tetragonal C2CuNa [P4/mmm], +2% equibiaxial strain in (110) by DFT-r2SCAN => lattice parameter a 3.750 angstrom, unit-cell edge length c 5.011 angstrom, volumetric mass density 2.606 g/cm^3, mean nearest-neighbour distance 1.768 angstrom, shortest bond length from C to its first coordination sphere 1.252 angstrom, first-shell C bond distance (max.) 1.252 angstrom [expt.: unstrained C2CuNa (P4/mmm): a = 3.766 Å (X-ray powder diffraction)]
orthorhombic Al4CuLa2Pd [Amm2] by DFT-HSE06 => volume 21.0 A^3/atom
tetragonal CuPt2Zn [P4/mmm] by DFT-HSE06 => density of states within about 0.2 eV of the Fermi energy 0.259 states/eV per atom, average Fermi velocity 10.03 10⁵ m/s, modulus of rigidity (Hill average) 65.91 GPa, polycrystalline Young's modulus (Hill) 177.4 GPa, single-crystal elastic constant C11 265.5 GPa, single-crystal elastic constant C12 160.8 GPa
anatase (O2Ti) by DFT-PBEsol (remark: doubtful: two programs disagree under PBEsol) => phonon thermal conductivity along the c-axis at room temperature 5.551 W m-1 K-1 [expt.: O2Ti (I41/amd): thermal conductivity = 4.3 W/(m K) (film, 345 nm, along c, 295 K, time-domain thermoreflectance)]
SiO2 [Ibam], at 6 GPa by optB86b-vdW => volume 10.8 A^3/atom [expt.: SiO2 (P3221) at ambient pressure: volume = 12.56 Å³/atom (diffraction)]
rhombohedral Cd2MgSe4Zn [R3m] by DFT-HSE06 => formation energy from the elements -0.94 eV per atom
trigonal Al6As2PSb3 [P3m1], +0.75% equibiaxial strain in (0001) by SCAN+rVV10 => volume 25.7 A^3/atom
Cd3HgZn2Se6 [Cm] by DFT-r2SCAN => mh* (harmonic average over directions) 0.205 mₑ, highest Γ-point phonon frequency of the simulation cell 218.4 cm-1, energy of mixing ΔE_mix (reference states: Hg2ZnSe3 and Cd2ZnSe3, both in space group P3m1) 1.429 meV/atom
Ti2TaW2N5 [P3m1] by r2SCAN+SOC => density of states within about 0.2 eV of the Fermi energy 0.411 states/eV per atom
monoclinic AuCuZn4 [C2/m] by DFT-PBEsol => longitudinal sound velocity vl (polycrystalline) 4.002 km/s, polycrystalline transverse sound velocity 1.739 km/s, Debye temperature (elastic) 243.5 K
tetragonal F4O2Rb2S [I4/mmm] by r2SCAN+D3(BJ) (remark: doubtful) => mh* (harmonic average over directions) 8.252 mₑ
rhombohedral La2NiSi [R3m], in the unit cell of La2NiGa by DFT-PBEsol => ρph(300 K) in the ab plane 91.67 uOhm cm, c-axis resistivity due to electron-phonon scattering at room temperature 84.30 uOhm cm, λe-ph 0.418, electron mean free path at room temperature 3.846 nm
Sr4CaO5 [I4/m] by SevenNet-l3i5 (machine-learned potential) => modulus of rigidity (Hill average) 56.57 GPa, polycrystalline Young's modulus (Hill) 138.9 GPa, single-crystal elastic constant C11 164.1 GPa, single-crystal elastic constant C12 47.39 GPa, single-crystal elastic constant C13 44.42 GPa, single-crystal elastic constant C33 165.7 GPa
tetragonal Ag2NbZr3 [P4/mmm] by DFT-PBEsol => formation energy from the elements -0.03 eV per atom
Sr2ScAuO6 [Fm-3m] by DFT-PBEsol => volume 12.8 A^3/atom
Cu2ZnGeSeSTe2 [Cm] by MACE-MPA-0 (machine-learned potential) => modulus of rigidity (Hill average) 18.82 GPa, polycrystalline Young's modulus (Hill) 50.25 GPa, Poisson's ratio (Hill) 0.335, longitudinal sound velocity vl (polycrystalline) 3.760 km/s, polycrystalline transverse sound velocity 1.873 km/s, Debye temperature (elastic) 215.6 K